How well do first-principles methods describe tI32-BaGe3?

Debye temperature
- calculated, MACE-MPA-0 (machine-learned potential): 218.8 K
- calculated, DFT-PBEsol: 285.1 K
- calculated, DFT-r2SCAN: 266.2 K
- lab: 266 K (polycrystal, calorimetric, normal-state heat capacity)

Band gap
- calculated, HSEsol: 0.00 eV
- calculated, r²SCAN+rVV10: 0.00 eV
- calculated, DFT-HSE06: 0.00 eV
- calculated, DFT-r2SCAN: 0.00 eV
- calculated, r²SCAN+SOC: 0.00 eV
- calculated, MS-PBEl: 0.00 eV
- calculated, WC: 0.00 eV
- calculated, PBEsol+D3(BJ): 0.00 eV
- calculated, DFT-PBEsol: 0.00 eV
- lab: 0 eV (a metal, no gap)

Lattice constant c
- calculated, DFT-r2SCAN: 12.92 Å
- calculated, DFT-PBEsol: 12.73 Å
- lab: 12.795 Å (293 K, synchrotron powder XRD)
- lab: 12.784 Å (X-ray powder diffraction)

Lattice constant a
- calculated, DFT-PBEsol: 7.684 Å
- calculated, DFT-r2SCAN: 7.766 Å
- lab: 7.826 Å (293 K, synchrotron powder XRD)
- lab: 7.824 Å (X-ray powder diffraction)